DFT results

In experiments on AgP2VSe6 (C2), the volume is 23.35 Å³/atom (diffraction). We ran PBE+D3(BJ) on AgP2VSe6 in C2 and found that its V/N is 22.5 Å3/atom.
When hexagonal Hg₆ScZr in #187 is calculated with r2SCAN, the V/N is 21.3 Å3/atom.